DFT results

Calculations on Sr2SeF2 (I4/mmm, No. 139) with DD-PBE0 yield a calculated minimum direct band gap of 5.079 eV.
With TASK, we obtain for YKTe2 (R3m, No. 160) a calculated minimum direct band gap of 3.296 eV.
With DFT-PBEsol, we obtain for Cs3BrI2 (P-3m1, No. 164) a calculated minimum direct band gap of 3.888 eV.
With LAK, we obtain for Al3NPAs (Imm2, No. 44) (-0.5% [010] uniaxial strain) a calculated minimum direct band gap of 1.067 eV.
Experimentally, unstrained SiO2 (P42/mnm) has an optical gap of 8.75 eV (single crystal, 290 K, optical absorption threshold). With PBEsol0, we obtain for orthorhombic tridymite (silicon dioxide) (C222_1, No. 20) (-3% axial strain along [001] at fixed cross-section) a calculated minimum direct band gap of 8.219 eV.
With DFT-HSE06, we obtain for SrBi2In2O7 (R32) a calculated minimum direct band gap of 4.282 eV.
When AlN (F-43m) is measured, the smallest direct gap is 5.93 eV (film, spectroscopic ellipsometry). With DFT-HSE06, we obtain for aluminum nitride (R3m, No. 160) (at 5 GPa) a calculated minimum direct band gap of 5.814 eV.
With DD-PBE0, we obtain for LaBa2SbO6 (R-3, No. 148) a calculated minimum direct band gap of 6.673 eV.
Calculations on TiZr2Se6 (C2/m, No. 12) with HISS (remark: doubtful) yield a calculated minimum direct band gap of 1.129 eV.
With DFT-HSE06, we obtain for Ca4H6BrCl (C2/m, No. 12) a calculated minimum direct band gap of 2.779 eV.
With HSE03, we obtain for AlB4As5 (R3m) a calculated minimum direct band gap of 1.475 eV.
With DFT-HSE06, we obtain for silver zinc phosphate (I-4, No. 82) (+1.6% (001) biaxial strain, out-of-plane dimension fixed) a calculated minimum direct band gap of 4.347 eV, an elastic strain energy of 3.574 meV per atom and an average in-plane stress (tensile positive) of 2.387 GPa.
With HSE06+D3(BJ), we obtain for SnPtS2TeSe (C2/m) (+1.2% uniaxial strain along [010]) a calculated minimum direct band gap of 1.135 eV.
Calculations on Al7P4As2Sb (R3m, No. 160) with DFT-HSE06 yield a calculated minimum direct band gap of 1.428 eV and a hole eff. mass (directional harmonic avg.) of 0.287 m0.
With r2SCAN+D3(BJ)-ATM, we obtain for Cd3ZnSeTe3 (R3m) (-1.5% biaxial strain in the (10-10) plane) a calculated minimum direct band gap of 0.898 eV.
When MoO3 (orthorhombic alpha-MoO3, Pnma) is measured, the smallest direct gap is 3.2 eV (nanostructure, diffuse reflectance spectroscopy). With DFT-HSE06, we obtain for β′-molybdenum(VI) oxide a calculated minimum direct band gap of 2.829 eV.
When BeO (wurtzite, P63mc) at ambient pressure is measured, the band gap is 10.6 eV. With HSEsol, we obtain for beryllia (P4_2/mnm, No. 136) (at 5 GPa) a calculated minimum direct band gap of 9.200 eV.
With DFT-HSE06, we obtain for Ca2Sn3O8 (C2/m) (-2% uniaxial strain along [010]) a calculated minimum direct band gap of 4.723 eV.
With r2SCAN+rVV10, we obtain for MoSiGe (P3_212, No. 153) (remark: doubtful: the gap is so narrow that the bands may be crossed or inverted) a calculated minimum direct band gap of 0.547 eV.
Experiment gives GaAs0.5Sb0.5 (alloy, F-43m) a band gap of 0.81 eV. With r2SCAN+D4, we obtain for ordered GaAs0.5Sb0.5 (Cm, No. 8) a calculated minimum direct band gap of 0.489 eV.
With DFT-HSE06, we obtain for Cu4Lu4O4SSe3 (P4mm, No. 99) a calculated minimum direct band gap of 2.450 eV.
With HISS+SOC, we obtain for Al4NP2As (Pmm2) (-0.5% uniaxial strain along [001]) a calculated minimum direct band gap of 1.903 eV.
With DFT-HSE06, we obtain for phosphorus pentaselenide (Fdd2, No. 43) a calculated minimum direct band gap of 2.791 eV.
With PBE0, we obtain for strontium gallium tantalate (I4/m, No. 87) a calculated minimum direct band gap of 6.462 eV.